WC run on Ag6CdIn (P4/mmm) (remark: without LO-TO splitting) finished: highest optical phonon frequency at Γ = 174 cm⁻¹
r2SCAN meta-GGA run on CaSn2Te3 (P-3m1) finished: V/N = 32.9 A^3/atom
PET-OMat-S (machine-learned potential) run on Fe2Ga5InTi8 (I4/mmm) (remark: without LO-TO splitting) finished: highest optical phonon frequency at Γ = 293 cm⁻¹
DFT-LDA run on MgZn3Te4 (P-43m) finished: calculated smallest direct gap = 1.199 eV; vs experiment: MgZn3Te4 (alloy, F-43m): band gap = 2.4 eV (UV-vis-NIR transmittance)
DFT (PBEsol) run on Bi2CdHf6 (P-62m) finished: bulk modulus B = 115 GPa
DD-RSH-CAM run on strontium peroxide (I4/mmm), at 6 GPa finished: calculated VBM–CBM gap = 6.54 eV
r2SCAN meta-GGA run on FePd3Pt4 (P4/mmm) finished: DOS within ~0.2 eV of EF = 1.087 states/eV per atom, near-EF spin polarization = -25.60 %, GH = 70.75 GPa, E_VRH = 191.8 GPa, elastic modulus C11 = 360.2 GPa, elastic modulus C12 = 132.0 GPa
HSE06 hybrid DFT run on Mg3S2Se4Zn3 (P3m1) finished: calculated VBM–CBM gap = 2.85 eV